Benchmark for PrPdSn (Pnma)

Volume. Calculations give 23.9 Å³/atom with r2SCAN and 24.2 Å³/atom with PBE. In the lab it is 23.26 Å³/atom (diffraction).